DFT results

[DFT (r2SCAN)] TaTiMo₁₀ in C2/m, #12: volumetric mass density = 10.42 g/cm3, mean nearest-neighbour distance = 2.718 Å, length of lattice vector a = 8.939 Å, unit cell dimension b = 8.926 Å, length of lattice vector c = 5.250 Å, conventional unit cell angle β = 115.3 °
[DFT (r2SCAN)] Sc₂SbTe in R3m, #160: volumetric mass density = 5.465 g/cm3, mean nearest-neighbour distance = 2.911 Å, length of lattice vector a = 4.087 Å, length of lattice vector c = 21.38 Å, shortest distance between scandium and a neighbouring atom = 2.861 Å
[DFT (r2SCAN)] TaAl4 in R-3m: volumetric mass density = 5.779 g/cm3, mean nearest-neighbour distance = 2.777 Å, length of lattice vector a = 2.939 Å, length of lattice vector c = 33.29 Å, mean Ta-site bond distance (CN = 12) = 2.880 Å
[DFT (r2SCAN)] Ca₂PdAu in Fm3̄m, #225, (110) plane strained biaxially by -1%: volumetric mass density = 7.145 g/cm3, mean nearest-neighbour distance = 3.050 Å, smallest first-neighbour distance of calcium = 3.048 Å, longest Ca–X distance (X = first-shell neighbor) = 3.093 Å, ε⊥ (normal to the (110) plane) = 0.918 %
[DFT (r2SCAN)] Ca₄TeSe₃ in R3̄m, #166: volumetric mass density = 3.943 g/cm3, mean nearest-neighbour distance = 3.006 Å, length of lattice vector a = 4.272 Å, length of lattice vector c = 41.97 Å, mean Ca-site bond distance (CN = 6) = 3.024 Å
[DFT (r2SCAN)] PbCaS₂ in R3̄m, #166: volumetric mass density = 5.155 g/cm3, mean nearest-neighbour distance = 2.897 Å, length of lattice vector a = 4.120 Å, length of lattice vector c = 20.47 Å, mean Pb-site bond distance (CN = 6) = 2.991 Å
[DFT (PBEsol)] Li₆SbAs in P4/nmm, #129, superlattice with 2/2 periodicity: volumetric mass density = 3.173 g/cm3, mean nearest-neighbour distance = 2.703 Å, length of lattice vector a = 4.452 Å, length of lattice vector c = 12.59 Å, average distance d_avg from Sb to the 8 nearest atoms = 2.783 Å, average distance d_avg from As to the 8 nearest atoms = 2.671 Å
[DFT (r2SCAN)] Ir₆Cd₃AlGa₂ in Cmmm, #65: volumetric mass density = 15.19 g/cm3, mean nearest-neighbour distance = 2.638 Å, length of lattice vector a = 4.285 Å, unit cell dimension b = 12.85 Å, length of lattice vector c = 6.582 Å, average distance d_avg from Al to the 8 nearest atoms = 2.580 Å
[DFT (r2SCAN)] InGa₆N₅As₂ in R3m, #160: volumetric mass density = 6.005 g/cm3, mean nearest-neighbour distance = 2.056 Å, length of lattice vector a = 3.225 Å, length of lattice vector c = 69.38 Å, mean N-site bond distance (CN = 4) = 1.994 Å
[DFT (r2SCAN)] SrPd₅ in P6/mmm, #191: volumetric mass density = 9.242 g/cm3, mean nearest-neighbour distance = 2.765 Å, length of lattice vector a = 5.413 Å, length of lattice vector c = 4.388 Å, average distance d_avg from Pd to the 6 nearest atoms = 2.696 Å; vs expt.: density 9.266 g/cm³ (Cu5Ca type), a = 5.411, c = 4.416 Å (diffraction)
[DFT (r2SCAN)] Ga₃P₂As in P4̄m2, #115: volumetric mass density = 4.550 g/cm3, mean nearest-neighbour distance = 2.382 Å, length of lattice vector a = 3.905 Å, length of lattice vector c = 16.56 Å, mean Ga-site bond distance (CN = 4) = 2.391 Å
[DFT (PBEsol)] Zr₄CoPd in P4/mmm, #123: volumetric mass density = 7.928 g/cm3, mean nearest-neighbour distance = 2.807 Å, length of lattice vector a = 3.228 Å, length of lattice vector c = 10.66 Å, avg. 1NN shell distance (Zr site) = 3.075 Å
[r2SCAN+D3(BJ)] LuBiO₂I₂ in P4mm, #99: volumetric mass density = 7.845 g/cm3, mean nearest-neighbour distance = 2.608 Å, length of lattice vector a = 3.910 Å, length of lattice vector c = 9.272 Å, mean Lu-site bond distance (CN = 4) = 2.217 Å
[r2SCAN+D3(BJ)] AuInTe₂ in P1, #1: volumetric mass density = 7.678 g/cm3, mean nearest-neighbour distance = 2.717 Å, length of lattice vector a = 4.406 Å, unit cell dimension b = 7.630 Å, length of lattice vector c = 8.267 Å, average distance d_avg from In to the 5 nearest atoms = 2.902 Å
[hybrid DFT (HSE06)] HgAl₂Se₂ in R3̄m, #166: volumetric mass density = 4.589 g/cm3, mean nearest-neighbour distance = 2.709 Å, length of lattice vector a = 3.752 Å, length of lattice vector c = 36.73 Å, mean Al-site bond distance (CN = 4) = 2.478 Å
[DFT (r2SCAN)] BaZnSi in P-6m2: volumetric mass density = 4.778 g/cm3, mean nearest-neighbour distance = 2.840 Å, length of lattice vector a = 4.337 Å, length of lattice vector c = 4.924 Å, mean Zn-site bond distance (CN = 3) = 2.504 Å